DFT results

β-HgS (F-43m) (biaxially strained by +2% in the (001) plane) was studied in DFT (r2SCAN), where its ρ equals 7.364 g/cm³, its average nearest-neighbor distance equals 2.575 angstrom, its shortest center-to-vertex distance in the Hg coordination polyhedron equals 2.575 angstrom, its longest Hg–neighbour distance in the first coordination sphere equals 2.575 angstrom and its εzz (z normal to the (001) plane) equals -3.201 %. In the lab, unstrained HgS (metacinnabar, F-43m) shows a density of 7.712 g/cm³ (X-ray).

cubic Sr4As (Pm-3m) was studied in DFT (r2SCAN), where its atomic volume equals 47.6 A^3/atom.

tetragonal Sc3AlN4 (I4/mmm) (biaxially strained by +1% in the (001) plane) was studied in mBEEF, where its strain energy equals 2.842 meV atom⁻¹ and its average of the two in-plane principal stresses (tension taken as positive) equals 3.926 GPa.

tetragonal V4CrMn (P4/mmm) was studied in optB86b-vdW, where its E_form equals -0.17 eV/atom.

Within DFT (r2SCAN), hexagonal Ca2NI (P63/mmc) (at 1 GPa) is found to have a static dielectric constant of 13.1.

Within hybrid DFT (HSE06), hexagonal YZrSnC (P-6m2) is found to have a computed energy gap of 0.00 eV.

tetragonal MgAgVO4 (I-4) was studied in DFT (r2SCAN), where its atomic volume equals 15.3 A^3/atom.

Within DFT (r2SCAN), cubic MgTiPtZn (F-43m) is found to have a ρ of 8.907 g/cm³, an average nearest-neighbor distance of 2.721 angstrom, a unit-cell parameter a of 6.283 angstrom and an average distance from the Zn site to its 8 nearest neighbors of 2.721 angstrom.

TiSiC2 (P-4m2) was studied in DFT (PBEsol) (remark: doubtful: two programs disagree under PBEsol), where its c-axis κ_lat at 300 K equals 48.78 W m-1 K-1.

tetragonal Ta2NbRu2Cu (P4mm) was studied in PET-OMat-S (machine-learned potential) (remark: doubtful: it relaxed to a cell whose proportions differ from the given one's by over 8%; without LO-TO splitting), where its highest-frequency Γ mode without LO–TO splitting equals 198 cm-1.

Within GAM, rhombohedral Ca2LaNbO6 (R3) (biaxially strained by +2% in the (0001) plane) is found to have a computed minimum vertical band gap of 3.605 eV.

hexagonal MgMoN2 (P63/mmc) (ε_[11-20] = +1.6%, uniaxial) was studied in hybrid DFT (HSE06), where its computed minimum vertical band gap equals 2.255 eV.

Within DFT (PBEsol), monoclinic InAl3N3Sb (Pm) (remark: without LO-TO splitting) is found to have a highest-frequency Γ mode without LO–TO splitting of 758 cm-1.

Within DFT-LDA, Au2AgCoIn2 (C2) (remark: not the ground state) is found to have a net magnetic moment μ of 0.00 Bohr magnetons per atom.

Within DFT (r2SCAN), rhombohedral V2AuC (R3m) is found to have a ρλ figure of merit for basal-plane transport of 10.54 10⁻¹⁶ Ω m² and a ρ × λ parallel to the c axis of 16.57 10⁻¹⁶ Ω m².

Within DFT (r2SCAN), alpha-CdSO4 is found to have an atomic volume of 12.2 A^3/atom. Experimentally, it has a volume of 12.12 Å³/atom (diffraction).

Within PBEsol+D3(BJ), orthorhombic CaMg2CdO4 (Cmmm) (biaxially strained by -3% in the (001) plane) is found to have a computed minimum vertical band gap of 2.972 eV.

Within DFT (PBEsol), Mg3N2 (P63/mmc) (-2.25% biaxial strain in the (0001) plane, other dimensions held) is found to have a lowest zone-centre optic mode frequency (negative when imaginary) of 135.9 cm-1.

Within hybrid DFT (HSE06), monoclinic InGa3Sb2As2 (Pm) (remark: doubtful: the gap is so narrow that the bands may be inverted) is found to have a harmonic mean of the directional hole effective masses of 0.073 m_0.

Zr3NbGa2C2 (P3m1) was studied in DFT (PBEsol), where its E_form equals -0.75 eV/atom.

rhombohedral Mg2Mn2S3Se (R3m) was studied in DFT (r2SCAN) (remark: not the ground state), where its harmonic mean of the directional hole effective masses equals 0.519 m_0 and its largest local magnetic moment (spin contribution) equals 4.430 μB.

Within DFT (r2SCAN), rhombohedral CaAu2Al (R-3m) is found to have an atomic volume of 21.7 A^3/atom.

hexagonal Ca4Ta2O9 (P63/m) was studied in r2SCAN50, where its computed energy gap equals 9.54 eV.

rhombohedral Be3CdS2Se2 (R3m) was studied in LAK (remark: doubtful: it includes the strain energy of another functional's geometry), where its E_form equals -0.86 eV/atom.